PBE predicts that TaSi₂C₃ (P3m1, no. 156) (-1.5% uniaxial strain along [0001]) has a density of states within about 0.2 eV of the Fermi level of 0.365 states/eV per atom.
PET-MAD-S 1.6 (machine-learned potential) predicts that ordered K₀.₅Na₀.₅I (R3̄m, no. 166) (-3% biaxial strain in the (0001) plane) has a lowest optical phonon at the zone centre (negative if imaginary) of 55.62 cm⁻¹.
r2SCAN gives ordered Hf₀.₂₅Ti₀.₇₅Si₂ (Amm2, no. 38) a formation energy of -0.5 eV per atom.
WC gives antiperovskite Ti₃AlN (+0.75% biaxial strain in the (001) plane) an energy relative to the unstrained cell of 0.497 meV/atom and a mean in-plane stress, positive in tension of 1.233 GPa.
PBE+U gives Ti₂CrNiO₆ (R3, no. 146) a magnetic moment of 0.2 μB per atom.
PBE0@PBE gives NaPF6 (R-3) a calculated smallest direct gap of 10.70 eV.
PBEsol gives Hg₂BiI (P3m1, no. 156) a density of states within about 0.2 eV of the Fermi level of 0.435 states/eV per atom and a mean Fermi velocity of 6.120 10⁵ m/s.
HSE03 gives Pb₇S₄Se₃ (R3̄m, no. 166) a calculated smallest direct gap of 0.587 eV.
BLYP+D3 predicts that ordered Cd₀.₅Mg₀.₅Cl₂ (C2/m, no. 12) has a shear modulus (Hill average) of 16.74 GPa and a Young's modulus (Hill average) of 43.36 GPa.
r2SCAN gives HfZr2N3 (C2/m) a volume of 12 Å³ per atom.
PW91 predicts that Hf₄Mo₂CN₅ (P3̄m1, no. 164) has a formation energy of -1.2 eV per atom.
PET-OMat-S (machine-learned potential) gives Cs₂AgGaCl₆ (P4/mmm, no. 123) a shear modulus (Hill average) of 10.28 GPa, a Young's modulus (Hill average) of 26.10 GPa, an elastic constant C11 of 43.56 GPa, an elastic constant C12 of 14.98 GPa, an elastic constant C13 of 11.17 GPa and an elastic constant C33 of 20.81 GPa.
PBE predicts that HfTa₃Si₄ (Pmm2, no. 25) has a volume of 17 Å³ per atom.
PBEsol gives ordered Si₀.₅Sn₀.₅ (Cm, no. 8) (-2% biaxial strain in the (010) plane) a lattice constant a of 13.83 Å, a lattice constant b of 4.270 Å, a lattice constant c of 7.173 Å, a density of 4.673 g/cm³, a mean distance to the nearest neighbour of 2.488 Å and a shortest distance from Si to its first shell of neighbours of 2.376 Å.
PBEsol gives ScGaO₃ (P6₃/mmc, no. 194) a formation energy of -2.8 eV per atom.
PBE gives SrCaZr₂O₆ (P4/mmm, no. 123) a calculated smallest direct gap of 3.404 eV.
HSE06 gives SnSi₂ (P3m1, no. 156) a calculated smallest direct gap of 0.697 eV.
When WS2 (P63/mmc) is measured, the bulk modulus is 61 GPa. LDA predicts that WS₂ (P3̄m1, no. 164) has a bulk modulus of 68 GPa.
PBEsol gives ZrTiPd₂Si₄ (Pm, no. 6) a formation energy of -0.6 eV per atom.
PBEsol predicts that CdTiO₂Se (P4/mmm, no. 123) has a density of states within about 0.2 eV of the Fermi level of 0.155 states/eV per atom.
MACE-MPA-0 (machine-learned potential) gives BaCdSnH2 (P3m1) a bulk modulus of 33 GPa.
PBEsol gives KRbCo2O3 (R-3m) (remark: not the ground state) a calculated band gap of 0.0 eV.
GFN1-xTB (tight binding) predicts that ordered Sn₀.₁₂₅Si₀.₃₇₅Ge₀.₅ (Pmm2, no. 25) (-4.5% biaxial strain in the (001) plane) has a volume of 23 Å³ per atom.
Experimentally, unstrained Ba3In2O6 (tetragonal, I4/mmm) has a band gap of 2.8 eV (powder). HSE06 gives Ba₃In₂O₆ (I4/mmm, no. 139) (-1.2% uniaxial strain along [001]) a calculated band gap of 2.3 eV.